{"formula": "LaBiS", "sg": "P4/nmm", "xc": "DFT-PBEsol", "mean atomic volume [Å³/atom]": 27.0}
{"formula": "LaCuGa3", "sg": "I4mm, no. 107", "case": "uniaxial [110] strain of +1%", "xc": "DFT-PBEsol", "mean atomic volume [Å³/atom]": 18.7, "measured": "unstrained LaCuGa3 (I4mm): volume = 19.17 Å³/atom (293 K, diffraction)"}
{"formula": "SbNO", "sg": "I212121, no. 24", "case": "uniaxial [001] strain of -3%", "xc": "DFT (r2SCAN)", "mean atomic volume [Å³/atom]": 19.8}
{"formula": "Nb2Se5", "sg": "C2/m, no. 12", "xc": "DFT (r2SCAN)", "mean atomic volume [Å³/atom]": 28.0}
{"formula": "SrYAuS3", "sg": "P21/m, no. 11", "xc": "DFT (r2SCAN)", "mean atomic volume [Å³/atom]": 23.6}
{"formula": "Co3Pd", "sg": "P-6m2, no. 187", "xc": "DFT-PBEsol", "mean atomic volume [Å³/atom]": 11.6}
{"formula": "HfRh4Zn2Si", "sg": "P4/mmm, no. 123", "xc": "HSEsol+SOC", "mean atomic volume [Å³/atom]": 13.6}
{"formula": "CaRhAs", "sg": "P213, no. 198", "case": "at a pressure of 6 GPa", "xc": "DFT-PBEsol", "mean atomic volume [Å³/atom]": 19.9}
{"formula": "YTlSeTe", "sg": "P-6m2, no. 187", "xc": "DFT-PBEsol", "mean atomic volume [Å³/atom]": 30.3}
{"formula": "Ta2Ru4NiRh", "sg": "P4/mmm", "xc": "DFT (r2SCAN)", "mean atomic volume [Å³/atom]": 14.1}
{"formula": "Sc2S3", "sg": "Fddd", "xc": "r²SCAN+D3(BJ)", "mean atomic volume [Å³/atom]": 20.9}
{"formula": "C10H14O4Pt", "sg": "P-1, no. 2", "xc": "r²SCAN+rVV10+SOC", "mean atomic volume [Å³/atom]": 9.0, "measured": "volume = 9.54 Å³/atom (200 K, diffraction)"}
{"formula": "Cd2Al2Se3Te2", "sg": "P-3m1, no. 164", "xc": "vdW-DF", "mean atomic volume [Å³/atom]": 29.8}
{"formula": "MgAg2F8", "sg": "I422", "xc": "PET-MAD-S 1.6 (machine-learned potential)", "mean atomic volume [Å³/atom]": 12.9}
{"formula": "2H-TaSe2", "case": "uniaxial [1-100] strain of +2.4%", "xc": "HSE06+D3(BJ)", "mean atomic volume [Å³/atom]": 21.0, "measured": "unstrained TaSe2 (P63/mmc): volume = 21.58 Å³/atom (diffraction)"}
{"formula": "Mo2IrCu2Pt3", "sg": "Pmm2, no. 25", "xc": "DFT-PBEsol", "mean atomic volume [Å³/atom]": 14.1}
{"formula": "K2GeBr6", "sg": "I4/m, no. 87", "xc": "DFT (r2SCAN)", "mean atomic volume [Å³/atom]": 31.2}
{"formula": "Ti3ZrC3", "sg": "Cmcm", "xc": "hybrid DFT (HSE06)", "mean atomic volume [Å³/atom]": 12.1}
{"formula": "Zn3PbHg2S6", "sg": "P1, no. 1", "xc": "hybrid DFT (HSE06)", "mean atomic volume [Å³/atom]": 24.0}
{"formula": "HfFe5", "sg": "F-43m, no. 216", "case": "-2% (001) biaxial strain", "xc": "PET-OMat-S (machine-learned potential)", "mean atomic volume [Å³/atom]": 12.6}
{"formula": "C8H6As2O2Te4", "sg": "P-1, no. 2", "case": "at a pressure of 1.5 GPa", "xc": "r²SCAN+D3(BJ)", "mean atomic volume [Å³/atom]": 14.8}
{"formula": "C10H2F4O2S", "sg": "P-1, no. 2", "case": "at a pressure of 2 GPa", "xc": "HSE06+D3(BJ)", "mean atomic volume [Å³/atom]": 10.6, "measured": "C10H2F4O2S (P-1) at ambient pressure: volume = 11.88 Å³/atom (120 K, diffraction)"}
{"formula": "zinc-blende GaN", "xc": "vdW-DF3-opt2", "mean atomic volume [Å³/atom]": 11.6, "measured": "GaN (P63mc): volume = 11.52 Å³/atom (diffraction)"}
{"formula": "NiPtAl2", "sg": "P4/mmm, no. 123", "xc": "DFT-PBEsol", "mean atomic volume [Å³/atom]": 13.1}
{"formula": "SrWO4", "sg": "P2/c, no. 13", "case": "uniaxial [001] strain of -1.5%", "xc": "DFT-PBEsol", "mean atomic volume [Å³/atom]": 13.8}
{"formula": "TiPt3Au2", "sg": "Cmmm, no. 65", "xc": "EAM (force field)", "mean atomic volume [Å³/atom]": 16.1}
{"formula": "ReNi7", "sg": "P-6m2, no. 187", "xc": "DFT (r2SCAN)", "mean atomic volume [Å³/atom]": 11.0}
{"formula": "Se", "sg": "Pm-3m, no. 221", "case": "at a pressure of 1.5 GPa", "xc": "DFT (r2SCAN)", "mean atomic volume [Å³/atom]": 21.9, "measured": "Se (P21/c) at ambient pressure: volume = 30.28 Å³/atom (diffraction)"}
{"formula": "NaHSe", "sg": "P21/m, no. 11", "xc": "DFT-PBEsol", "mean atomic volume [Å³/atom]": 18.8}
{"formula": "Fe5Al3", "sg": "Immm, no. 71", "xc": "DFT-PBEsol", "mean atomic volume [Å³/atom]": 11.1}
{"formula": "ZrTa2Fe3", "sg": "P4/mmm, no. 123", "case": "AFM, alternating (110) planes", "xc": "DFT (r2SCAN)", "mean atomic volume [Å³/atom]": 14.9}
{"formula": "Ni9AuPb2", "sg": "P4/mmm, no. 123", "xc": "DFT-PBEsol", "mean atomic volume [Å³/atom]": 12.8}